{"formula": "Sn2NiP3", "sg": "Cm", "xc": "PET-OMat-S (machine-learned potential)", "remark": "without LO-TO splitting", "highest phonon wavenumber at q = 0 (without LO–TO splitting) [cm-1]": 362}
{"formula": "MgTe", "sg": "F-43m", "case": "under uniaxial strain of -4.5% in the [111] direction, other dimensions fixed", "xc": "HSE06 hybrid DFT", "calculated bandgap energy [eV]": 3.24, "measured": "unstrained MgTe (F-43m): band gap 3.6 eV"}
{"formula": "Al5Ga3P6Sb2", "sg": "Cm", "case": "on the lattice of Al5Ga3As6Sb2", "xc": "r2SCAN meta-GGA", "average nearest-neighbor distance [Å]": 2.463, "P-site bond length averaged over the 4 nearest neighbours [Å]": 2.467}
{"formula": "CoCu2Ba2O2Se2", "sg": "I4/mmm", "xc": "SevenNet-l3i5 (machine-learned potential)", "remark": "without LO-TO splitting", "highest phonon wavenumber at q = 0 (without LO–TO splitting) [cm-1]": 306}